DFT results

| Crystal | Symmetry | System | observed | Method | Compression modulus [GPa] |
|---|---|---|---|---|---|
| BaGa₂GeSiO₈ | No. 15 | spin-restricted | - | r2SCAN meta-GGA | 80 |
| strontium nickel nitride SrNiN | No. 62 | - | - | DFT (PBEsol) | 71 |
| titanium telluride Ti₂Te₃ | No. 60 | - | - | r2SCAN+rVV10 | 60 |
| LuCuTe2 | R-3m | - | - | r2SCAN+rVV10 | 62 |
| V₄SiO₆ | No. 62 | - | - | r2SCAN+U | 181 |
| CaBr₂F₈ | No. 97 | - | - | r2SCAN+rVV10 | 37 |
| Mg₄MnV₃(PO₄)₄(OH)F₃ | No. 1 | - | - | r2SCAN+U | 78 |
| VPd₄Cu₃ intermetallic | No. 229 | - | - | r2SCAN meta-GGA | 170 |
| Mn₆Co₃Sn₇ intermetallic | No. 166 | - | - | r2SCAN meta-GGA | 63 |
| Cu₅FeSc₂Ga₃AlO₁₃ | No. 156 | - | - | r2SCAN+U | 171 |
| lead hafnium oxide Pb₂HfO₄ | No. 55 | - | - | r2SCAN+rVV10 | 48 |
| ZrNbFe₃Ga intermetallic | No. 164 | - | - | r2SCAN meta-GGA | 150 |
| Mn₃Co intermetallic | No. 136 | - | - | r2SCAN meta-GGA | 108 |
| manganese nickel germanide Mn₃Ni₄Ge | No. 123 | - | - | r2SCAN meta-GGA | 158 |
| iron hydride Fe₃H | No. 129 | - | - | r2SCAN meta-GGA | 171 |
| RhIn3 | P42/mnm | - | - | r2SCAN meta-GGA | 88 |
| ScZrTa₃WC₄ | No. 160 | - | - | r2SCAN meta-GGA | 248 |
| lithium tin arsenide LiSnAs | No. 166 | - | - | r2SCAN+rVV10 | 44 |
| tantalum platinum carbide Ta₅PtC₄ | No. 194 | - | - | DFT (PBEsol) | 309 |
| Sr₇LaGe₂V₆O₂₄ | No. 166 | - | - | DFT (PBEsol) | 194 |
| Tm₄Se₃S₃ | No. 199 | - | - | r2SCAN meta-GGA | 66 |
| Ba3Sn4Ge2 | P3m1 | - | - | r2SCAN meta-GGA | 40 |
| AlPO₄ | No. 2 | - | AlPO4 (berlinite, P3121): bulk modulus 36 GPa (single crystal, isothermal, K' assumed 4, diamond anvil cell XRD) | r2SCAN meta-GGA | 51 |
| BeAlBON2 | R3m | - | - | r2SCAN meta-GGA | 281 |
| lutetium indium oxide Lu₃InO | No. 221 | - | - | r2SCAN meta-GGA | 94 |
| sodium manganese oxide Na₄MnO₄ | No. 2 | - | - | r2SCAN+U | 59 |
| YFeAl₂ intermetallic | No. 63 | - | - | r2SCAN meta-GGA | 86 |
| molybdenum nitride MoN | No. 194 | - | MoN (P63mc): bulk modulus 345 GPa (powder, synchrotron X-ray diffraction in a diamond anvil cell) | r2SCAN meta-GGA | 372 |
| copper tantalum oxide CuTaO₃ | No. 2 | - | - | r2SCAN meta-GGA | 59 |
| ScCr6IrTe12 | P-31m | - | - | r2SCAN meta-GGA | 48 |
| Ta₃Fe₃Co₃ZnAl₂ | No. 44 | - | - | r2SCAN meta-GGA | 184 |
| O3-NaCoO₂ | No. 166 | - | - | r2SCAN meta-GGA | 160 |